First-principles data

We ran r2SCAN+D4 on Cs2TeBrF6 in Fm-3m and found that its average DOS within approximately ±0.2 eV of the Fermi level is 0.406 states/eV per atom.
When Y2AgGe2 in P4/mbm (biaxial ε∥ = -1%, (100) plane) is calculated with DFT-r2SCAN (remark: doubtful: the average over energy may be far from the value at the Fermi level itself, and can even change the other way), the average DOS within approximately ±0.2 eV of the Fermi level is 0.465 states/eV per atom.
We ran PBE+rVV10L on PbGa2 in Fd-3m and found that its average DOS within approximately ±0.2 eV of the Fermi level is 0.443 states/eV per atom.
We ran DFT-r2SCAN on NiPd2MoGe2 in P-4m2 ((100) in-plane biaxial strain of -2.4%, no out-of-plane cell relaxation) (remark: doubtful: the cells may differ in a second way, such as a distortion that only some of them made, so their differences needn't come from the stated change) and found that its average DOS within approximately ±0.2 eV of the Fermi level is 0.911 states/eV per atom and its total energy per atom referenced to zero strain is 21.85 meV/atom.
We ran DFT (LDA) on HfLi5NAs2 in P4/mmm and found that its average DOS within approximately ±0.2 eV of the Fermi level is 0.097 states/eV per atom.
When B1 gallium monoarsenide is calculated with PBE+D3(BJ), the average DOS within approximately ±0.2 eV of the Fermi level is 0.549 states/eV per atom, the average band velocity magnitude at EF is 9.551 10⁵ m/s and the E − EWZ is 242.3 meV/atom.
When MoNb2TiN4 in P-3m1 is calculated with rev-vdW-DF2, the average DOS within approximately ±0.2 eV of the Fermi level is 0.403 states/eV per atom.
When D023 hafnium trialuminide (uniaxial [001] strain of -1%) is calculated with DFT-PBEsol, the average DOS within approximately ±0.2 eV of the Fermi level is 0.288 states/eV per atom, the total energy per atom referenced to zero strain is 1.096 meV/atom and the uniaxial stress (tension positive) is -1.946 GPa.
When Cr2GaCuSe6 in R3 is calculated with DFT-PBEsol, the average DOS within approximately ±0.2 eV of the Fermi level is 0.341 states/eV per atom, the spin polarisation near the Fermi level is 54.34 % and the maximum site-projected spin moment is 2.381 Bohr magnetons.
We ran r2SCAN+rVV10 on AlNi2 in P-3m1 (uniaxially strained by +4.5% along [11-20], zero transverse strain) and found that its average DOS within approximately ±0.2 eV of the Fermi level is 0.613 states/eV per atom, its total energy per atom referenced to zero strain is 22.46 meV/atom and its uniaxial stress (tension positive) is 13.63 GPa.
When VPtSe4 in C2/m (-2.4% biaxial strain in the (100) plane) is calculated with RPBE, the average DOS within approximately ±0.2 eV of the Fermi level is 0.411 states/eV per atom, the spin polarisation near the Fermi level is 58.75 % and the maximum site-projected spin moment is 1.359 Bohr magnetons.
We ran DFT-PBEsol on Co2NiSi6 in P-3m1 (-0.5% biaxial strain in the (0001) plane) and found that its average DOS within approximately ±0.2 eV of the Fermi level is 0.230 states/eV per atom and its mean in-plane stress (negative in compression) is -1.812 GPa.
We ran DFT-PBE on Fe2AsBr in P-6m2 (under 5 GPa) and found that its average DOS within approximately ±0.2 eV of the Fermi level is 0.929 states/eV per atom, its average band velocity magnitude at EF is 2.171 10⁵ m/s, its spin polarisation near the Fermi level is -49.35 % and its maximum site-projected spin moment is 2.131 Bohr magnetons.
We ran WC on Sc2Lu2Si3 in P-6m2 (under 6 GPa) and found that its average DOS within approximately ±0.2 eV of the Fermi level is 0.607 states/eV per atom.
We ran DFT-r2SCAN on Mn2Ni2N in Cmmm and found that its average DOS within approximately ±0.2 eV of the Fermi level is 0.489 states/eV per atom, its spin polarisation near the Fermi level is 15.17 % and its maximum site-projected spin moment is 3.414 Bohr magnetons.
When FeTi in Pm-3m is calculated with DFT-PBEsol (remark: doubtful), the average DOS within approximately ±0.2 eV of the Fermi level is 0.297 states/eV per atom.
When ZnCuCl4 in P-4m2 (biaxial ε∥ = -0.75%, (001) plane) is calculated with PBE+D3(BJ), the average DOS within approximately ±0.2 eV of the Fermi level is 0.600 states/eV per atom, the spin polarisation near the Fermi level is -48.86 %, the maximum site-projected spin moment is 0.456 Bohr magnetons, the total energy per atom referenced to zero strain is 0.327 meV/atom and the mean in-plane stress (negative in compression) is -0.231 GPa.
When HfMoN2 in P-3m1 is calculated with r2SCAN+rVV10, the average DOS within approximately ±0.2 eV of the Fermi level is 0.272 states/eV per atom.
We ran DFT-r2SCAN on L12 Pt3Ni (remark: not the ground state) and found that its average DOS within approximately ±0.2 eV of the Fermi level is 1.335 states/eV per atom, its average band velocity magnitude at EF is 3.214 10⁵ m/s, its spin polarisation near the Fermi level is -46.19 % and its maximum site-projected spin moment is 1.014 Bohr magnetons.
We ran r2SCAN+rVV10 on CdPbSe2 in P-6m2 and found that its average DOS within approximately ±0.2 eV of the Fermi level is 0.302 states/eV per atom.
We ran DFT-PBEsol on Sr2Pd2In in C2/c (-0.8% uniaxial strain along [001]) and found that its average DOS within approximately ±0.2 eV of the Fermi level is 0.411 states/eV per atom, its total energy per atom referenced to zero strain is 0.306 meV/atom and its uniaxial stress (tension positive) is -0.493 GPa.
We ran DFT-PBE on Pt2Ni2SiGe3 in Pm and found that its average DOS within approximately ±0.2 eV of the Fermi level is 0.308 states/eV per atom.
We ran r2SCAN+rVV10 on VSTe in P-3m1 and found that its average DOS within approximately ±0.2 eV of the Fermi level is 0.248 states/eV per atom, its spin polarisation near the Fermi level is -25.55 % and its maximum site-projected spin moment is 0.930 Bohr magnetons.
We ran TPSS on NbSiC2 in R3m and found that its average DOS within approximately ±0.2 eV of the Fermi level is 0.458 states/eV per atom and its average band velocity magnitude at EF is 3.328 10⁵ m/s.
When SnCd2SeTe2 in P-3m1 is calculated with TPSS, the average DOS within approximately ±0.2 eV of the Fermi level is 0.156 states/eV per atom.
We ran DFT-PBE on Al2CuAg in Cm and found that its average DOS within approximately ±0.2 eV of the Fermi level is 0.326 states/eV per atom and its average band velocity magnitude at EF is 9.971 10⁵ m/s.
We ran DFT-PBEsol on cubic Laves phase Pt2La and found that its average DOS within approximately ±0.2 eV of the Fermi level is 0.377 states/eV per atom.
When Al3CuAg in P3m1 is calculated with DFT-PBEsol, the average DOS within approximately ±0.2 eV of the Fermi level is 0.289 states/eV per atom.
When Rh in Fm-3m is calculated with LAK, the average DOS within approximately ±0.2 eV of the Fermi level is 1.372 states/eV per atom, the average band velocity magnitude at EF is 5.860 10⁵ m/s, the arithmetic mean of the Voigt and Reuss shear moduli is 140.4 GPa, the Young's modulus (Voigt–Reuss–Hill average) is 351.2 GPa, the elastic tensor component C11 is 362.8 GPa and the elastic tensor component C12 is 170.1 GPa. Experiment gives it a shear modulus of 153 GPa, a Young's modulus of 386 GPa (fcc), a C11 of 412.6 GPa (single crystal, 300 K) and a C12 of 194 GPa (single crystal).
When VInTe4 in P2/m (biaxial ε∥ = +2.25%, (001) plane) is calculated with DFT (LDA), the average DOS within approximately ±0.2 eV of the Fermi level is 0.780 states/eV per atom, the spin polarisation near the Fermi level is 4.80 % and the maximum site-projected spin moment is 0.350 Bohr magnetons.
We ran DFT-PBE on Sc2HfMg in Pmm2 (under 8 GPa) and found that its average DOS within approximately ±0.2 eV of the Fermi level is 1.280 states/eV per atom.
When Pt6GeSi2 in P31m (biaxial ε∥ = +2.25%, (0001) plane) is calculated with DFT-PBEsol (remark: doubtful: the cell's symmetry or starting geometry may have kept it from a lower structure), the average DOS within approximately ±0.2 eV of the Fermi level is 0.183 states/eV per atom, the total energy per atom referenced to zero strain is 6.257 meV/atom and the mean in-plane stress (negative in compression) is 3.369 GPa.